compound, space group, system, theory, remark, result, lab value
TaNbN2, "P-6m2, no. 187", uniaxial strain ∥ [11-20]: +4.5%, DFT (PBEsol), -, theoretical Eg 0.00 eV, -
simple cubic elemental tin, -, -, CHGNet 0.3.0 (machine-learned potential), -, cell volume per atom 31.1 Å3/atom, "Sn (I41/amd): volume 27.06 Å³/atom (298 K, diffraction)"
GaAl, "P-3m1, no. 164", -, DFT-LDA, -, N(E) within ~0.2 eV of EF 0.398 states/eV per atom, -
cadmoselite (cadmium(II) selenide), -, -1.6% (11-20) biaxial strain, HSE06@PBE, -, theoretical lowest direct bandgap 1.441 eV, "unstrained CdSe (α, P63mc): band gap 1.74 eV (298 K)"
HfTi2NbSi8, Amm2, +4.5% biaxial strain in the (001) plane, DFT (PBEsol), -, N(E) within ~0.4 eV of EF 0.375 states/eV per atom; strain energy per atom 54.28 meV atom⁻¹; mean in-plane stress σ∥ (positive = tensile) 12.27 GPa, -
PbSiCSn, "Pmm2, no. 25", uniaxial strain ∥ [010]: -1%, rev-vdW-DF2, -, N(E) within ~0.2 eV of EF 0.266 states/eV per atom; average electron speed at the Fermi level 8.931 10⁵ m/s; tension-positive uniaxial stress -0.908 GPa, -
TaIrCo2, "P4/mmm, no. 123", -, r2SCAN meta-GGA, -, lowest zone-center optical phonon frequency (negative if imaginary) 128.1 cm-1, -
Cd5SeTe4, "I-4, no. 82", uniaxial strain ∥ [110]: +1.5%, DFT (PBEsol), -, reciprocal of the direction-averaged inverse hole effective mass 0.136 mₑ; strain energy per atom 0.723 meV atom⁻¹; tension-positive uniaxial stress 0.511 GPa, -
HfZrO4, Pc, -, rSCAN, doubtful, me* 1.98 mₑ, -
AuCd3, "Pm-3m, no. 221", -0.8% (001) biaxial strain, MACE-MPA-0 (machine-learned potential), -, strain energy per atom 0.579 meV atom⁻¹; mean in-plane stress σ∥ (positive = tensile) -0.580 GPa, -
PtPd2NiGe4, Pm, -1.5% uniaxial strain along [100], DFT (PBEsol), -, N(E) within ~0.2 eV of EF 0.334 states/eV per atom, -
rhombohedral bismuth iron oxide, -, -, MACE-MPA-0 (machine-learned potential), -, cell volume per atom 13.1 Å3/atom, volume 12.48 Å³/atom (diffraction)
K3HI2, "P4/mmm, no. 123", at the lattice parameters of Rb3HI2, HSE06@PBE, -, theoretical lowest direct bandgap 4.394 eV, -
Co4MgGe, "P-6m2, no. 187", -, SevenNet-l3i5 (machine-learned potential), -, E_f 0.02 eV/atom, -
RbLuPI, R3m, at 4 GPa, r2SCAN meta-GGA, -, cell volume per atom 29.6 Å3/atom, -
CoNi3Si8, Cmmm, -, LAK, -, N(E) within ~0.4 eV of EF 0.165 states/eV per atom, -